How well do first-principles methods describe SnSb2Te4 (R-3m)?

Lattice constant c. Calculations give 42.08 Å with r2SCAN+rVV10, 41.89 Å with rVV10 and 41.5 Å with rev-vdW-DF2. In the lab it is 41.542 Å (powder X-ray diffraction at room temperature).

Highest zone-center phonon (calculated without LO-TO splitting). Calculations give 153 cm⁻¹ with rVV10, 166.2 cm⁻¹ with r2SCAN+rVV10, 156.2 cm⁻¹ with BEEF-vdW and 165.4 cm⁻¹ with LDA. Measurements give 160.9 cm⁻¹ (Raman scattering) and 162.4 cm⁻¹ (rhombohedral septuple-layer, single crystal, 300 K, Raman).

Volume. Calculations give 32.61 Å³/atom with r2SCAN+rVV10, 33.65 Å³/atom with r2SCAN, 30.41 Å³/atom with HSE06+D3, 32.3 Å³/atom with vdW-DF3-opt2, 33.08 Å³/atom with HSE06, 33.9 Å³/atom with PBE, 34.07 Å³/atom with rVV10, 32.62 Å³/atom with rev-vdW-DF2, 32.35 Å³/atom with optB86b-vdW, 31.14 Å³/atom with LDA, 34.78 Å³/atom with BEEF-vdW, 31.75 Å³/atom with vdW-DF-cx and 34.65 Å³/atom with optB88-vdW. In the lab it is 31.94 Å³/atom (diffraction).

Lattice thermal conductivity at 300 K. Calculations give 1.19 W/(m K) with Boltzmann equation in r2SCAN+rVV10. Measurements give 0.56 W/(m K) (thermal conductivity, 320 K, less the electrons' part).

Bulk modulus. Calculations give 23 GPa with r2SCAN and 33 GPa with r2SCAN+rVV10. Measurements give 31.6 GPa (300 K, high-pressure powder XRD).

Lattice constant a. Calculations give 4.437 Å with rVV10, 4.337 Å with r2SCAN+rVV10 and 4.367 Å with rev-vdW-DF2. In the lab it is 4.31 Å (hR7, electron diffraction), 4.296 Å (powder X-ray diffraction at room temperature), 4.304 Å (trigonal layered R-3m, 300 K, hexagonal setting, powder X-ray diffraction) and 4.298 Å (X-ray diffraction).

Density. Calculations give 6.11 g/cm³ with PBE, 6.15 g/cm³ with r2SCAN, 6.343 g/cm³ with rev-vdW-DF2, 6.52 g/cm³ with vdW-DF-cx, 6.37 g/cm³ with optB86b-vdW, 6.81 g/cm³ with HSE06+D3, 6.26 g/cm³ with HSE06, 6.37 g/cm³ with r2SCAN+rVV10, 6.39 g/cm³ with vdW-DF3-opt2 and 6.079 g/cm³ with rVV10. Measurements give 6.493 g/cm³ (trigonal, calculated from lattice parameters).

Formation energy. Calculations give -0.179 eV/atom with optB88-vdW, -0.17 eV/atom with LDA, -0.17 eV/atom with vdW-DF3-opt2, -0.174 eV/atom with PBE, -0.178 eV/atom with rev-vdW-DF2, -0.162 eV/atom with vdW-DF-cx, -0.176 eV/atom with r2SCAN+rVV10, -0.172 eV/atom with optB86b-vdW, -0.18 eV/atom with HSE06+D3, -0.175 eV/atom with rVV10, -0.168 eV/atom with r2SCAN and -0.165 eV/atom with HSE06. Measurements give -143.6 kJ/mol, or -0.2126 eV/atom (formation enthalpy, powder, 298 K, EMF of concentration cells).